{"compound": "Y2Mo2Ge2C", "space_group": "C2/m, monoclinic", "method": "MACE-MPA-0 (machine-learned potential)", "atomic volume [Å^3/atom]": 18.1}
{"compound": "LuSc2CuO6", "space_group": "P-1", "method": "r2SCAN meta-GGA", "atomic volume [Å^3/atom]": 11.4}
{"compound": "NbWOs6", "space_group": "P-3m1, trigonal", "method": "DFT (PBEsol)", "atomic volume [Å^3/atom]": 14.5}
{"compound": "NbV5W4", "space_group": "P4/mmm, tetragonal", "method": "DFT (PBEsol)", "atomic volume [Å^3/atom]": 14.4}
{"compound": "NbCo", "space_group": "P6_3/mmc, hexagonal", "method": "r2SCAN meta-GGA", "atomic volume [Å^3/atom]": 13.9}
{"compound": "Co4Pt3Pd2Ni", "space_group": "P4/mmm, tetragonal", "method": "EAM (force field)", "atomic volume [Å^3/atom]": 12.9}
{"compound": "SnBiSe3", "space_group": "P2_1/m, monoclinic", "method": "PET-OMat-S (machine-learned potential)", "atomic volume [Å^3/atom]": 30.1}
{"compound": "ZnCdHgS3", "space_group": "Cc, monoclinic", "method": "HSE06 hybrid DFT", "atomic volume [Å^3/atom]": 23.6}
{"compound": "Pt2NiCu5", "space_group": "R3m", "method": "PET-OMat-S (machine-learned potential)", "atomic volume [Å^3/atom]": 12.9}
{"compound": "U2Cu4As5", "space_group": "I4/mmm, tetragonal", "method": "SevenNet-l3i5 (machine-learned potential)", "atomic volume [Å^3/atom]": 17.6}
{"compound": "KNaMoO2F4", "space_group": "P4/nmm, tetragonal", "method": "DFT (PBEsol)", "atomic volume [Å^3/atom]": 16.6}
{"compound": "CaMgSi2P4", "space_group": "I-4", "method": "PET-OMat-S (machine-learned potential)", "atomic volume [Å^3/atom]": 21.5}
{"compound": "Mg2Sn5", "space_group": "P4/mbm, tetragonal", "method": "PET-MAD-S 1.6 (machine-learned potential)", "atomic volume [Å^3/atom]": 25.1}
{"compound": "IrRh", "space_group": "Pmmn, orthorhombic", "method": "DFT-LDA", "atomic volume [Å^3/atom]": 13.5}
{"compound": "MgZnGaPN4", "space_group": "Pc", "method": "HSE06 hybrid DFT", "atomic volume [Å^3/atom]": 10.8}
{"compound": "In2ScAg3", "space_group": "P4/mmm, tetragonal", "method": "MACE-MPA-0 (machine-learned potential)", "remark": "doubtful: it relaxed to a cell whose proportions differ from the given one's by over 8%", "atomic volume [Å^3/atom]": 20.8}
{"compound": "Nb2Mo2Co3", "space_group": "P3m1, trigonal", "method": "DFT (PBEsol)", "atomic volume [Å^3/atom]": 13.5}
{"compound": "V4Cu3Ni", "space_group": "Fmm2, orthorhombic", "method": "r2SCAN meta-GGA", "atomic volume [Å^3/atom]": 12.1}
{"compound": "Ti4Ni5Ag3Al4", "space_group": "P-43m, cubic", "method": "r2SCAN+rVV10", "atomic volume [Å^3/atom]": 13.9}
{"compound": "NbAs2", "space_group": "C2/m, monoclinic", "method": "MACE-MPA-0 (machine-learned potential)", "atomic volume [Å^3/atom]": 18.1, "experiment": "volume = 18.01 Å³/atom (295 K, diffraction)"}
{"compound": "TaPtSe2Te2", "space_group": "Pm, monoclinic", "method": "r2SCAN+D3(BJ)", "atomic volume [Å^3/atom]": 24.7}
{"compound": "YbNi2AsP", "space_group": "Fmm2", "method": "DFT (PBEsol)", "remark": "doubtful: it relaxed to a cell whose proportions differ from the given one's by over 8%", "atomic volume [Å^3/atom]": 14.4}
{"compound": "Ni2Cu4Al", "space_group": "R3m", "method": "r2SCAN meta-GGA", "atomic volume [Å^3/atom]": 11.6}
{"compound": "Zr5TiZn4", "space_group": "P4/mmm, tetragonal", "method": "r2SCAN meta-GGA", "atomic volume [Å^3/atom]": 18.8}